Simulation summary

When ZnSb in Pnnm is calculated with the learned potential PET-MAD, at its own relaxed structure and not DFT's, the volume in a learned potential, at its own relaxed structure is 25.58 Å³ per atom, the formation energy in a learned potential, at its own relaxed structures is -0.085 eV per atom and the energy above rivals in a learned potential, at its own relaxed structures is -9 meV per atom. As measured, ZnSb (Pbca) has a volume of 24.41 Å³/atom (diffraction) and a formation enthalpy of -3.6 kcal/mol (298 K).

When VWCu2 in Ibam is calculated with r2SCAN meta-GGA, the volume is 13.1 Å³ per atom.

When orthorhombic lithium scandate in Pnma, No. 62 is calculated with r2SCAN meta-GGA, the shear modulus is 84 GPa and the Young's modulus is 205 GPa.

When orthorhombic NiBe$_{3}$O$_{5}$ in Cmc2$_{1}$, No. 36 is calculated with r2SCAN meta-GGA, the bulk modulus is 218 GPa.

When orthorhombic PtCo$_{2}$Tc in Cmcm, No. 63 is calculated with DFT (PBEsol), the formation energy is -0.05 eV per atom.

We ran r2SCAN+rVV10 on tetragonal TiCoLa$_{2}$S$_{5}$ in P4mm, No. 99 and found that its formation energy is -1.70 eV per atom.

We ran r2SCAN+rVV10 on orthorhombic RuZrP$_{2}$ in Cmc2$_{1}$, No. 36 and found that its density is 6.66 g/cm³, its energy above competing phases is 48 meV/atom, its cohesive energy is 6.01 eV/atom and its states at Fermi level is 0.23 per eV per atom.

We ran r2SCAN+U on trigonal Al$_{2}$MnBe$_{2}$Li$_{2}$O$_{7}$ in P3m1, No. 156 and found that its shear modulus is 107 GPa and its Young's modulus is 263 GPa.

When ScNbO4 in I41md is calculated with r2SCAN meta-GGA, the bulk modulus is 203 GPa.

When tetragonal SrRbSb in P4/nmm, No. 129 is calculated with r2SCAN+rVV10, the bulk modulus is 17 GPa.

We ran r2SCAN meta-GGA on the (01$\bar{1}$8) face of rhombohedral Ir$_{3}$B in R$\bar{3}$c, No. 167 and found that its work function is 5.52 eV.

We ran r2SCAN+rVV10 on tetragonal Mg$_{3}$NTe$_{2}$ in I4/mmm, No. 139 and found that its magnetic moment is 0.00 μB per atom.

We ran r2SCAN meta-GGA on tetragonal Fe$_{5}$Ti$_{4}$Gd in P4/m, No. 83 and found that its theoretical band gap is 0.00 eV.

When tetragonal Ti$_{3}$SbN$_{3}$ in P4/mmm, No. 123 (no spin) is calculated with r2SCAN meta-GGA, the density is 5.75 g/cm³, the cohesive energy is 5.96 eV/atom and the states at Fermi level is 0.296 per eV per atom.

We ran HSE06 hybrid DFT on rhombohedral BaHg$_{2}$As$_{2}$O$_{8}$ in R$\bar{3}$, No. 148 and found that its theoretical band gap is 2.62 eV.

When the (010) face of orthorhombic antimony trifluoride in Ama2, No. 40 is calculated with r2SCAN meta-GGA, the ionization energy is 7.94 eV.

We ran r2SCAN+U on orthorhombic Tc$_{3}$MnSr$_{2}$O$_{9}$ in Pnma, No. 62 and found that its density is 6.23 g/cm³ and its energy above competing phases is 41 meV/atom.

We ran HSE06 hybrid DFT on monoclinic Cr$_{2}$Se$_{2}$S in C2/c, No. 15 and found that its theoretical band gap is 0.71 eV.

When monoclinic Zn$_{2}$PdSr$_{3}$Sb$_{4}$ in Cm, No. 8 (no spin) is calculated with r2SCAN meta-GGA, the density is 5.90 g/cm³, the cohesive energy is 3.11 eV/atom and the states at Fermi level is 0.148 per eV per atom.

When monoclinic Mn$_{2}$ZnSiS$_{5}$ in P2$_{1}$/c, No. 14 is calculated with r2SCAN+rVV10, the volume is 19.3 Å³ per atom.

We ran DFT (PBEsol) on trigonal Sn$_{3}$Rh$_{3}$Fe$_{2}$Ti$_{3}$ in P3m1, No. 156 and found that its formation energy is -0.56 eV per atom.

When orthorhombic CuYCaO$_{3}$ in Pbcm, No. 57 is calculated with r2SCAN meta-GGA, the density is 4.47 g/cm³ and the cohesive energy is 5.89 eV/atom.

When KTlBr4 in Pnna is calculated with r2SCAN+rVV10, the formation energy is -1.07 eV per atom.

We ran r2SCAN+U on triclinic VFeLa$_{2}$O$_{6}$ in P$\bar{1}$, No. 2 (remark: the magnetic order is undecided) and found that its largest atomic moment is 3.43 μB, its magnetisation is 0.00 T and its lead of parallel spins over the best other order is -13 meV per magnetic atom.

We ran r2SCAN meta-GGA on tetragonal Ta$_{3}$BC$_{2}$ in I4$_{1}$/amd, No. 141 and found that its theoretical band gap is 0.00 eV.

We ran r2SCAN meta-GGA on the (10-17) surface of TlAgZn2O4 in R-3m and found that its surface energy is 0.82 J/m².

We ran r2SCAN meta-GGA on monoclinic InGeSi in P2/m, No. 10 and found that its magnetic moment is 0.00 μB per atom.

When BaCoF4 in Cmc21 is calculated with r2SCAN+U, the bulk modulus is 61 GPa.

When monoclinic Co$_{2}$Fe$_{4}$Li$_{5}$As$_{6}$ in P2, No. 3 is calculated with r2SCAN meta-GGA, the magnetic moment is 0.00 μB per atom.

We ran r2SCAN meta-GGA on triclinic NbHf$_{2}$Co$_{2}$N$_{5}$ in P1, No. 1 and found that its formation energy is -1.09 eV per atom.

When V3Mn4Ga in P4/mmm is calculated with r2SCAN meta-GGA, the formation energy is -0.27 eV per atom.

When monoclinic SnCu$_{2}$PS$_{4}$F in P2$_{1}$, No. 4 is calculated with r2SCAN+rVV10, the density is 4.21 g/cm³, the energy above competing phases is 48 meV/atom and the cohesive energy is 3.86 eV/atom.